DFT results

With DFT-HSE06, we obtain for TiInTlF₆ (Cm, No. 8) a lattice constant a of 9.891 Å, a lattice constant b of 6.411 Å and a lattice constant c of 5.104 Å.

Calculations on Au substituting for Mo (11-fold site) in Mo3Al8 (C2/m) (1 in 9) with DFT-r2SCAN yield a lattice constant a of 9.096 Å, a lattice constant b of 3.676 Å, a lattice constant c of 10.08 Å, a mean distance from the doped site to its 11 nearest neighbours of 2.796 Å and a change in volume per atom of 0.621 %.

In the lab, SnSe2 (P-3m1) shows a = 3.808, c = 6.129 Å (powder X-ray diffraction). With r2SCAN+rVV10, we obtain for 1T-SnSe₂ a lattice constant a of 3.830 Å and a lattice constant c of 6.233 Å.

Calculations on substitutional zinc on the indium site in InCuCo (Cmcm, No. 63) (site fraction 1/8) with DFT-PBEsol yield a lattice constant a of 4.034 Å, a lattice constant b of 8.312 Å, a lattice constant c of 4.988 Å, a mean distance from the doped site to its 15 nearest neighbours of 2.860 Å and a change in volume per atom of -1.975 %.

With DFT-r2SCAN, we obtain for Sb substituting for S in Ti2S3 (R-3) (1 in 18) a lattice constant a of 5.969 Å, a lattice constant c of 17.49 Å, a mean distance from the doped site to its 4 nearest neighbours of 2.722 Å and a change in volume per atom of 2.062 %.

With DFT-r2SCAN, we obtain for Au₄Pt₅ (I4/mmm, No. 139) a lattice constant a of 8.577 Å, a lattice constant c of 3.967 Å, a density of 20.07 g/cm³, a mean distance to the nearest neighbour of 2.819 Å and a shortest distance between two atoms of 2.819 Å.

With r2SCAN+rVV10, we obtain for ZrHf₂S₂Se₄ (P3m1, No. 156) a lattice constant a of 3.723 Å and a lattice constant c of 18.29 Å.

With DFT-r2SCAN, we obtain for Au₆BaGe (R3̄m, No. 166) a lattice constant a of 6.832 Å, a lattice constant c of 13.51 Å, a density of 12.69 g/cm³, a mean distance to the nearest neighbour of 2.657 Å and a shortest distance between two atoms of 2.532 Å.

In the lab, MoSrO4 (I41/a) shows a = 5.383 Å (powder X-ray diffraction). Calculations on tetragonal MoSrO₄ with DFT-PBEsol yield a lattice constant a of 5.382 Å and a lattice constant c of 11.90 Å.

Calculations on substitutional hafnium on the calcium site in triclinic CaGe₂O₅ (site fraction 1/4) with DFT-HSE06 yield a lattice constant a of 5.358 Å, a lattice constant b of 5.782 Å, a lattice constant c of 6.862 Å, a mean distance from the doped site to its 8 nearest neighbours of 2.299 Å and a change in volume per atom of 1.596 %.

With DFT-r2SCAN, we obtain for In₃P₂As (P6₃mc, No. 186) a lattice constant a of 4.214 Å, a lattice constant c of 20.78 Å, a density of 5.003 g/cm³, a mean distance to the nearest neighbour of 2.574 Å and a shortest distance between two atoms of 2.563 Å.

Calculations on substitutional chromium on the manganese site in Al₅Mn₂ (R3̄m, No. 166) (site fraction 1/8) with DFT-PBEsol yield a lattice constant a of 4.182 Å, a lattice constant c of 18.62 Å, a mean distance from the doped site to its 11 nearest neighbours of 2.617 Å and a change in volume per atom of 0.607 %.

Calculations on Cd substituting for Fe in FeIr3 (Pm-3m) (1 in 8) with DFT-PBEsol (remark: doubtful) yield a lattice constant a of 3.782 Å, a mean distance from the doped site to its 12 nearest neighbours of 2.756 Å and a change in volume per atom of 3.124 %.

With DFT-PBEsol, we obtain for SnMn₃N (Cmcm, No. 63) a lattice constant a of 2.975 Å, a lattice constant b of 10.52 Å, a lattice constant c of 7.723 Å, a density of 8.181 g/cm³, a mean distance to the nearest neighbour of 2.065 Å and a mean distance from N to its 6 nearest neighbours of 1.936 Å.

With DFT-r2SCAN, we obtain for substitutional sodium on the strontium site (6-fold site) in Ga₂Sr₃As₄ (C2/c, No. 15) (site fraction 1/12) a lattice constant a of 13.59 Å, a lattice constant b of 10.53 Å, a lattice constant c of 6.734 Å, a mean distance from the doped site to its 6 nearest neighbours of 3.117 Å and a change in volume per atom of -1.157 %.

With DFT-PBEsol, we obtain for Hg substituting for Ga in InGaAsSb (P3m1) (1 in 9) a lattice constant a of 4.307 Å, a lattice constant c of 7.134 Å, a mean distance from the doped site to its 4 nearest neighbours of 2.712 Å and a change in volume per atom of 0.770 %.